Computed values

Within DFT-PBE, GaBAs2 (#160) (lattice parameters set to GaBP2 values) is found to have a wavenumber of the lowest-lying optical phonon at the Brillouin zone centre (negative if imaginary) of 63.58 cm⁻¹. When CaMg2Bi2 (P-3m1) is measured, the volume is 29.57 Å³/atom (173 K, diffraction). Within SevenNet-0 (machine-learned potential), CaMg2Bi2 (#164) is found to have a cell volume per atom of 31.0 Å^3/atom.